Simulation summary

w-BN, neutral vacancy on the boron sublattice, biaxially strained by +2.4% in the (0001) plane, supercell of 48 atoms, boron-rich / SevenNet-l3i5+D3(BJ) (machine-learned potential) / energy of formation 8.00 eV
Al2GaP3 in Cmc21, #36 / WC / calculated bandgap energy 1.59 eV
Pt2Al3 in P-3m1, #164, neutral vacancy on the aluminum sublattice (11-fold site), biaxially strained by -0.8% in the (0001) plane, supercell of 30 atoms, aluminum-rich / GGA-PBE (remark: doubtful: it includes the strain energy of another functional's geometry) / energy of formation 2.47 eV
CuPt-type In0.5Al0.5P, (11-20) surface plane, thickness t = 8.1 Å / GGA-PBE / surface energy σ 0.67 J/m2
SbSBr in Pnma, neutral Sb vacancy, 24-atom cell / r2SCAN+rVV10 / cell spin magnetic moment 1 μB / largest on-site spin moment 0.159 μB
CsLuS2 in P63/mmc, (11-20) surface, 3.9 Å film / HSE06@PBE / calculated bandgap energy 4.03 eV
TiGeN2O in Cc / AM05 (remark: doubtful: it includes the strain energy of another functional's geometry) / alloy formation enthalpy from the Cmc21 parent compounds Ti2N2O and Ge2N2O 29.62 meV per atom
MgGeN2 in R3m, (11-20) surface, 6.4 Å film / GGA-PBE / calculated bandgap energy 1.00 eV; vs observed: MgGeN2 (Pna21): band gap 4.28 eV (film, optical transmittance)
MnFeP2Te6, sheet / LDA / net magnetic moment μ 0.24 μB per atom
15R-SiC in R3m, #160, neutral silicon-on-carbon antisite (site 2 of 5), 40-site supercell / HSE06@PBE (remark: doubtful) / calculated maximum gap around the Fermi energy 1.138 eV; vs observed: undoped SiC (15R, R3m): band gap 3.02 eV (0 K, indirect)
TiGeSi, (010)-cut slab, approximately 9 Å thick, indexed in the unit cell of the ordered structure / GGA-PBEsol / length of lattice vector a 4.838 angstrom / lattice constant b 4.838 angstrom / average nearest-neighbor distance 2.539 angstrom / thickness excluding van der Waals radii 6.694 angstrom
CdTe, (110) surface plane, thickness t = 7.0 Å / RPBE+D3 / calculated bandgap energy 1.62 eV; vs observed: bulk CdTe (F-43m): band gap 1.45 eV (bulk)
LiH in R-3m, Mn substituting for Li, under -2.4% of biaxial strain in the (111) plane, 1 in 16 / r²SCAN (remark: doubtful: it includes the strain energy of another functional's geometry) / substitutional energy 1.87 eV
HfNi2Si2 in I4/mmm, #139, (100) surface plane, thickness t = 7.4 Å / GGA-PBEsol / mean density of states in a window of roughly ±0.2 eV centred on EF 0.820 states/eV per atom
sphalerite (ZnS), neutral vacancy on the zinc sublattice, 32-atom simulation cell, S-rich chemical potentials / r²SCAN (remark: doubtful: it includes the strain energy of another functional's geometry) / energy of formation 2.53 eV
InGa5P6 in Cm, #8 / GGA-PBEsol / calculated maximum gap around the Fermi energy 1.347 eV / calculated HOMO-LUMO gap 1.347 eV
CaMgAsBr in Pmm2, #25, neutral vacancy on the arsenic sublattice, relative to the pure elements, supercell of 32 atoms / LDA (remark: doubtful: it includes the strain energy of another functional's geometry) / energy of formation 3.17 eV
MgZn2S2Se in P3m1, #156, (11-20) surface plane, thickness t = 5.9 Å / HSE06@PBE / electron affinity 3.28 eV
SnSiO4 in Cmmm / HSE06@PBE / calculated bandgap energy 4.03 eV
gamma-P3N5, (100) surface plane, thickness t = 3.9 Å / r²SCAN / average nearest-neighbor distance 1.556 angstrom / separation of the film's two opposite outermost atomic planes 2.846 angstrom / minimum interatomic distance 1.135 angstrom
PtPb, (10-10) film, about 11 Å thick / GGA-PBE / length of lattice vector a 4.387 angstrom / lattice constant b 5.548 angstrom / average nearest-neighbor distance 2.800 angstrom / thickness excluding van der Waals radii 9.835 angstrom
ZnCdIn4S8 in F-43m / GGA-PBEsol / formation enthalpy -0.65 eV/atom
Rh, (111) surface plane, thickness t = 10.9 Å / GGA-PBEsol / DOS(EF) 1.580 states/eV per atom
shandite Ni3Sn2S2 / GGA-PBEsol (remark: doubtful) / mean density of states in a window of roughly ±0.4 eV centred on EF 0.484 states/eV per atom
CoNi2 in P-3m1 / GGA-PBEsol (remark: without LO-TO splitting) / highest-frequency Γ mode without LO–TO splitting 282 1/cm
Na2TaNbO6 in P4mm, #99 / HSE06@PBE / calculated bandgap energy 3.82 eV
Zn6AsP2Br3 in P2 / HSEsol (remark: doubtful: it includes the strain energy of another functional's geometry) / alloy formation enthalpy from the P2 parent compounds Zn2AsBr and Zn2PBr -5.589 meV per atom
ordered Mg0.75Zn0.25O in Amm2, #38 / rigid-ion Morse (force field) / alloy formation enthalpy from the P42/mnm parent compounds ZnO and MgO 0.012 meV per atom
Ge7SeTe6 in R3, #146, neutral vacancy on the tellurium sublattice (site 2 of 2), relative to the pure elements, supercell of 28 atoms / MACE-MPA-0 (machine-learned potential) (remark: doubtful: a label or description may not fit the structure that was computed) / energy of formation 1.27 eV
MgO, (001) surface plane, thickness t = 8.4 Å / GGA-PBEsol / surface energy σ 1.02 J/m2; vs observed: surface energy 1.2 J/m² ((001) face, extrapolated to 0 K, cleavage or contact angle)
PtPdGeSi in P21/m, #11 / SevenNet-0 (machine-learned potential) (remark: without LO-TO splitting) / highest-frequency Γ mode without LO–TO splitting 314 1/cm
TiSi in Cmmm, (010) surface, 12.3 Å film / SevenNet-l3i5 (machine-learned potential) / surface energy σ 1.22 J/m2